Calculated properties

A (110)-oriented surface of thortveitite-type Y₂Si₂O₇ (slab thickness = 5.4 Å) was studied in HSE06@PBE, where its ionization energy equals 7.46 eV.

A (100)-oriented surface of NaZnAs (P4/nmm) (slab thickness = 4.1 Å) was studied in DFT-PBEsol, where its ionization energy equals 3.27 eV.

An atomically thin sheet of Ge₂SiP₃ (Cm) (1 monolayer) was studied in r²SCAN+rVV10, where its ionization energy equals 5.91 eV.

Within DFT-PBEsol, the (100) surface of GeSiO4 (Pmn21) (8.4 Å film) is found to have an ionization energy of 6.89 eV.

Within HSE06@PBE, a sheet of GaS (P63mc) (3 layers) is found to have an ionization energy of 6.24 eV. In the lab, GaS (P63/mmc) shows an ionisation energy of 6.5 eV (ultraviolet photoemission in ultrahigh vacuum).

A (112̄0)-oriented surface of MgCd₃ZnTe₅ (R3m) (slab thickness = 6.8 Å) was studied in PBEsol+D3(BJ), where its ionization energy equals 5.28 eV.

Within HSE06@PBE, the (100) surface of HfO2 (P42/nmc) (8.9 Å film) is found to have an ionization energy of 6.25 eV.

Within PBEsol+D3, a (100)-oriented surface of Bi₂Se₃ (Pnma) (slab thickness = 5.8 Å) is found to have an ionization energy of 5.47 eV.

A (100) film of SnGeO4 (about 10 Å thick ({110} on the underlying tetragonal axes)) was studied in DFT-PBEsol, where its ionization energy equals 7.77 eV.

A (101̄0)-oriented surface of Tl₂As₂TiS₆ (P3̄) (slab thickness = 11.4 Å) was studied in PW91, where its ionization energy equals 4.88 eV.

An atomically thin sheet of BN was studied in DFT (LDA), where its ionization energy equals 6.15 eV.

The (11-20) surface of GeC5 (P3m1) (8.3 Å film) was studied in DFT-PBEsol, where its ionization energy equals 4.87 eV.

Within PBE0@PBE, a (110)-oriented surface of ZnTe (F4̄3m) (slab thickness = 8.6 Å) is found to have an ionization energy of 6.07 eV. Measurements on it find an ionisation energy of 5.76 eV ((110) face).

Within DFT-PBE, the (11-20) surface of wurtzite ZnS (P63mc) (5.7 Å film) is found to have an ionization energy of 6.25 eV. Experiment gives ZnS (phase not stated) an ionisation energy of 7.5 eV (photothreshold).

A (112̄0)-oriented surface of InGaS₃ (R3c) (slab thickness = 6.4 Å) was studied in DFT-PBEsol, where its ionization energy equals 6.30 eV.

Within HSE06@PBE, a lead-for-gallium substitution in a sheet of AlGaTe₂ (20% Pb substitution) (remark: doubtful) is found to have an ionization energy of 4.66 eV.